As measured, MgCuAs (P4/nmm) has a volume of 16.31 Å³/atom (diffraction). When tetragonal MgCuAs (P4/nmm, No. 129) is calculated with HSE06, the average volume per atom is 17 Å³ per atom. When BeMgCd2Te4 (P-42m) (-1.6% biaxial strain in the (001) plane) is calculated with r2SCAN, the average volume per atom is 31 Å³ per atom. We ran rVV10 on tetragonal MgFePt2 (P4/mmm, No. 123) (biaxial ε_∥ = +0.5%, (001) plane) and found that its average volume per atom is 15 Å³ per atom. When tetragonal CsCdCl2Br (P4/mmm, No. 123) is calculated with rev-vdW-DF2, the average volume per atom is 31 Å³ per atom. We ran PBEsol on rhombohedral ordered Ge0.1Si0.9 (R3m, No. 160) and found that its average volume per atom is 20 Å³ per atom. When tetragonal MoIr3Al2 (P4/mmm, No. 123) is calculated with HSE12s, the average volume per atom is 14 Å³ per atom. When Ni5Al3 (Cmmm) is calculated with PBEsol, the average volume per atom is 11 Å³ per atom. When cubic Mn2CoGa (F-43m, No. 216) (biaxial ε_∥ = +3.6%, (001) plane) is calculated with rSCAN, the average volume per atom is 13 Å³ per atom. We ran r2SCAN on rhombohedral Pb3SnSTe3 (R3m, No. 160) (uniaxial [0001] strain of +1%) and found that its average volume per atom is 32 Å³ per atom. We ran PET-MAD-S 1.6 (machine-learned potential) on tetragonal Ra2SeF2 (I4/mmm, No. 139) and found that its average volume per atom is 28 Å³ per atom. When cubic HfRuCoAl (F-43m, No. 216) is calculated with PBEsol, the average volume per atom is 14 Å³ per atom. When rhombohedral Sr3Mn2O8 (R-3m, No. 166) is calculated with PBEsol, the average volume per atom is 13 Å³ per atom. We ran PBEsol on ZrTiCo2Cu2In2 (P-4m2) (+0.8% biaxial strain in the (110) plane) and found that its average volume per atom is 15 Å³ per atom. When monoclinic Na4H2O2BrCl (Pm, No. 6) is calculated with HSE06, the average volume per atom is 16 Å³ per atom. When orthorhombic VMnAl2 (Imm2, No. 44) is calculated with MACE-MPA-0 (machine-learned potential), the average volume per atom is 13 Å³ per atom. When monoclinic W6Al2GaC3 (Cm, No. 8) is calculated with SevenNet-0 (machine-learned potential), the average volume per atom is 13 Å³ per atom.